## Ga2ZnO4 [Fd-3m], temperature: 300
Boltzmann equation in PET-OMat, on a structure that the potential relaxed and DFT didn't results
wave-like tunneling fraction of κL at room temperature from the Boltzmann transport equation with a machine learning potential: 4.00 %
4-phonon scattering normalised by total scattering for heat-transporting modes at room temperature (phonon Boltzmann equation, MLFF): 4.0 %
cutoff MFP giving half of the total lattice thermal conductivity at room temperature by the BTE with a machine-learned force field: 107.1 nm
BTE-calculated a-axis lattice thermal conductivity κL at room temperature using a machine learning potential (MLP): 18.52 W/(m K)
b-axis lattice thermal conductivity at room temperature (machine-learned interatomic potential, phonon BTE): 18.52 W/(m K)
κph ∥ c (300 K, BTE, ML potential): 18.52 W/(m K)
measured: thermal conductivity = 22.1 W/(m K) (single crystal, 295 K, laser flash diffusivity), thermal conductivity = 22.1 W/(m K) (spinel, single crystal, 298 K)